Computed values

LAK gives As substituting for C (next to 1 Si) in HfSiC2 (space group P3m1) (1 in 16) (remark: doubtful: it includes the strain energy of another functional's geometry) an energy of substitution of 3.4 eV.
PBEsol gives As on the S site (site 3 of 3) in a sheet of Hf4ZrS10 (10% As) a vacuum work function of 6.2 eV.
r2SCAN gives Mn on the Mg site (site 1 of 2) in monoclinic MgZnO2 (space group Cm) (1 in 9) a net spin magnetization integrated over the cell of 5 Bohr magnetons and a largest on-site spin moment of 4.429 Bohr magnetons.
PBE+D3(BJ) predicts that orthorhombic W2S3Te (space group Pmn21) has a volume per atom of 19 A^3/atom.
HSE06@PBE gives trigonal InAl2P3 (space group P3m1) a calculated E_gap of 2.0 eV.
PBEsol gives orthorhombic MoNiCuAl (space group Pmmm) a lattice parameter a of 3.657 Å, a lattice parameter b of 3.697 Å and a length of lattice vector c of 3.798 Å.
LDA gives Cl on the Se site in trigonal ZrSSe (space group P3m1) (1 in 9) a calculated widest DOS gap near the Fermi level EF of 0.451 eV and a calculated energy gap between occupied and unoccupied states of 0.000 eV. As measured, undoped ZrSSe (alloy, P-3m1) has a band gap of 1.32 eV (optical absorption).
PET-OMat-S+D3(BJ) (machine-learned potential) gives trigonal In2GaB3N3P3 (space group P31m) a volume per atom of 13 A^3/atom.
PBE+U predicts that the (010) surface of ScCu3In2O6 (space group C2/m) (4.9 Å film) has an electron affinity of 3.8 eV.
PBE gives a neutral Cu vacancy in tetragonal Mg3Cu2As2Te (space group P4/mmm) (32-atom cell, from the pure elements) (remark: doubtful: it includes the strain energy of another functional's geometry) a defect formation enthalpy ΔHf of -0.4 eV.
HSE06 gives the (100) tetragonal HfTiO4 surface (space group I-4m2) (5.8 Å film) an E_vac − E_VBM of 7.7 eV.
PBEsol gives the (010) surface of SrSO3 (space group P21/m) (10.5 Å film) a mean nearest-neighbour (NN) spacing of 1.733 Å, a slab thickness between the outermost nuclei of 10.08 Å and a min. internuclear distance of 1.514 Å.
RPBE predicts that orthorhombic HfTiN (space group Cmmm) has a density of states N(E) averaged over approximately EF ± 0.2 eV of 0.449 states/eV per atom.
LDA gives a neutral Si vacancy (site 1 of 9) in GeSi9 (space group R3m) (30-atom cell, Si-rich) a defect formation enthalpy ΔHf of 3.5 eV.
PET-OMat-S (machine-learned potential) gives Ni on the Co site in cubic TaNbCo4 (space group F-43m) (1 in 16) an energy of substitution of 0.0 eV.
LDA predicts that C on the N site (site 2 of 2) in beta-Ge3N4 (1 in 16) (remark: doubtful: the moment doesn't fit the electron count, so bands are partly filled on this k-mesh) has a net spin magnetization integrated over the cell of 0.502 Bohr magnetons and a largest on-site spin moment of 0.283 Bohr magnetons.
PBEsol gives Cl on the Te site (site 3 of 3) in monoclinic SnPtS2Te2 (space group Cm) (1 in 8) a lattice parameter a of 13.01 Å, a lattice parameter b of 7.622 Å, a length of lattice vector c of 7.703 Å, a ⟨d⟩ from the doped site to its 3 NNs of 2.745 Å and a relative variation of the volume per atom of -1.174 %.
PBE gives monoclinic ZrTiN2O (space group Cc) a calculated E_gap of 1.7 eV.
PBEsol predicts that neutral C at an interstitial site in tetragonal Ti8N5 (space group P-4m2) (26-atom cell) has a density of states N(E) averaged over approximately EF ± 0.4 eV of 0.537 states/eV per atom.
PBE predicts that a neutral H vacancy (12-fold site) in trigonal Sr2H3I (space group P-3m1) (24-atom cell) (remark: doubtful: the moment doesn't fit the electron count, so bands are partly filled on this k-mesh) has a net spin magnetization integrated over the cell of 0.852 Bohr magnetons and a largest on-site spin moment of 0.026 Bohr magnetons.
PET-OMAD-S (machine-learned potential) predicts that Pt2Si (space group P-62m) has a volume per atom of 14 A^3/atom. Experiment gives Pt2Si (I4/mmm) a volume of 15.49 Å³/atom (diffraction).
PET-OMat-S (machine-learned potential) predicts that orthorhombic NaCoF4 (space group Cmmm) has a bulk modulus B0 of 50 GPa.
LDA predicts that Cu substituting for Zn in YPtZn (space group I4mm) (20% Cu) has a density of states N(E) averaged over approximately EF ± 0.4 eV of 0.390 states/eV per atom.
PBE+D3(BJ) predicts that orthorhombic LaYO2I2 (space group Imma) (remark: doubtful) has a hole eff. mass (directional harmonic avg.) of 0.627 m_e.